DFT results

formula & space group & case & method & remark & result & observed \\
\hline
Al$_{2}$InAs$_{2}$Sb & I$\bar{4}$m2, #119 & (100) facet, film 6.3 angstroms in thickness & HSE & - & electron affinity (EA) 4.66 eV & - \\
Mo$_{3}$WSe$_{4}$Te$_{4}$ & Cm, #8 & sheet, number of layers: 3 & HLE16 & doubtful & ionization energy 6.70 eV & - \\
NiPtBa$_{2}$ & R3m, #160 & - & r²SCAN & - & DOS within ~0.4 eV of E$_{F}$ 0.751 states/eV per atom; near-E$_{F}$ spin polarization -6.12 %; maximum local spin moment 0.420 μ_B & - \\
SnCdYb & P$\bar{6}$2m, #189 & (10$\bar{1}$0) facet, film 19.4 angstroms in thickness & HSE & - & WF 3.53 eV & - \\
Cd$_{4}$Ge$_{4}$As$_{7}$P & R3m, #160 & - & PET-OMAD-S (machine-learned potential) & - & ΔE$_{f}$ 0.04 eV atom⁻¹ & - \\
CuAu$_{3}$Hf$_{2}$ & P4mm, #99 & (110) facet, film 9.8 angstroms in thickness & HSE & - & computed E$_{gap}$ 0.00 eV & - \\
SnPt$_{2}$Sr$_{2}$ & C2/c, #15 & - & GGA-PBEsol & - & B$_{0}$ 72 GPa & - \\
Sc$_{4}$SiSe$_{3}$ & I4/mmm, #139 & (100) facet, film 8.1 angstroms in thickness & GGA-PBEsol & doubtful & DOS within ~0.2 eV of E$_{F}$ 0.368 states/eV per atom & - \\
ordered Si$_{3.5}$Ge$_{1.5}$C$_{2}$ & P1, #1 & neutral Si vacancy (site 2 of 7), 28-atom simulation cell, with respect to the elemental phases & LDA & doubtful: it includes the strain energy of another functional's geometry & E$_{form}$ 1.46 eV & - \\
Al$_{2}$Mo$_{2}$Ti & P4/mbm, #127 & (100) facet, film 10.1 angstroms in thickness & r²SCAN & - & mean NN distance 2.544 Å; separation of the film's two opposite outermost atomic planes 8.887 Å; minimum distance between any two atoms 2.479 Å & - \\
α-quartz silicon dioxide & - & - & r²SCAN & - & atomic volume 12.7 A^3/atom & volume = 12.55 Å³/atom (diffraction) \\
Ga$_{8}$ZnNi$_{6}$ & R$\bar{3}$, #148 & (0001) facet, film 9.7 angstroms in thickness & N12 & - & WF 4.08 eV & - \\
CuPdPtHf & I$\bar{4}$m2, #119 & (100) facet, film 9.9 angstroms in thickness & LDA & doubtful: it includes the strain energy of another functional's geometry & surface formation energy 2.51 J/m2 & - \\
InGa7Sb8 & Cm & Bi substituting for Sb (site 8 of 8), 1 in 24 & mBEEF & doubtful: it includes the strain energy of another functional's geometry & substitution energy 0.40 eV & - \\
PtHf$_{3}$S$_{8}$ & P2/m, #10 & sheet, 1-layer-thick film & HSE06+D3(BJ) & - & computed E$_{gap}$ 2.02 eV & - \\
Cs$_{2}$BrClF$_{2}$ & I4mm, #107 & neutral Cs vacancy (site 2 of 2), 30-atom simulation cell, with respect to the elemental phases & GGA-PBEsol & - & E$_{form}$ 5.21 eV & - \\
Cd$_{4}$Pt$_{4}$La$_{3}$ & Immm, #71 & - & PET-OMAD-S (machine-learned potential) & - & elastic Debye temperature θ$_{D}$ 139.6 K & - \\
InGa2P3 & P2 & neutral P-on-In antisite, 24-atom cell, from the pure elements & GGA-PBEsol & - & E$_{form}$ 2.04 eV & - \\
ScInAl & P-6m2 & neutral In-on-Al antisite, 36-atom cell & r²SCAN & - & avg. 1NN radial relaxation around the defect (+ outward, − inward) 0.077 Å; max. displacement of host atoms 0.081 Å & - \\
Ir$_{7}$Sc$_{4}$Ge$_{6}$ & Im$\bar{3}$m, #229 & W at the Sc position, 1 of 8 replaced & r²SCAN+SOC & - & substitution energy 4.35 eV & - \\
Hf2Nb2VC5 & R-3m & - & r²SCAN+SOC & - & DOS within ~0.4 eV of E$_{F}$ 0.308 states/eV per atom & - \\
Cu4MnTe4 & I-42m & (001) surface, 5.9 Å film & GGA-PBEsol & - & magnetization M 0.37 μB/atom & - \\
HfMnAs$_{2}$ & P$\bar{3}$m1, #164 & - & r²SCAN & - & C13 54.04 GPa; C33 149.4 GPa; C44 74.89 GPa; maximum local spin moment 4.126 μ_B; VRH Poisson's ratio 0.220 & - \\
Hg2GeSiAs4 & I-4 & Au substituting for Hg (site 1 of 2), 1 in 8 & PET-OMAD-S+D3(BJ) (machine-learned potential) & - & substitution energy 0.21 eV & - \\
Al$_{3}$PdY$_{3}$Si$_{2}$ & - & (10-10) film, around 12 Å in thickness, indices relative to the ordered structure's axes & r²SCAN & - & DOS within ~0.2 eV of E$_{F}$ 0.251 states/eV per atom & - \\
HfNa$_{2}$I$_{6}$ & - & neutral Na vacancy in a sheet, 36-atom simulation cell, with respect to the elemental phases & r²SCAN & - & E$_{form}$ 3.86 eV & - \\
Ru$_{5}$Zr$_{4}$Y & P4/mmm, #123 & (101) facet, film 9.6 angstroms in thickness & LDA & - & WF 3.21 eV & - \\
SnHgTl$_{2}$Te$_{4}$ & I$\bar{4}$2m, #121 & (100) facet, film 8.4 angstroms in thickness & HISS+SOC & - & ionization energy 5.79 eV & - \\
Ti4Pt3 & R-3 & - & GGA-PBEsol & - & DOS within ~0.4 eV of E$_{F}$ 1.037 states/eV per atom & - \\
tetragonal triuranium silicide & - & (101) facet, film 9.7 angstroms in thickness & r²SCAN & - & WF 3.52 eV & - \\
In$_{5}$Hf$_{6}$Sb & Cmmm, #65 & (010) facet, film 19.8 angstroms in thickness & r²SCAN+SOC & doubtful: it includes the strain energy of another functional's geometry & surface formation energy 1.32 J/m2 & - \\
tetragonal iron disilicide & - & Bi at the Si position, 1 of 16 replaced & r²SCAN+rVV10 & - & DOS within ~0.4 eV of E$_{F}$ 0.270 states/eV per atom; near-E$_{F}$ spin polarization 24.72 %; net spin magnetization integrated over the cell 3.11 μ_B; maximum local spin moment 1.028 μ_B & - \\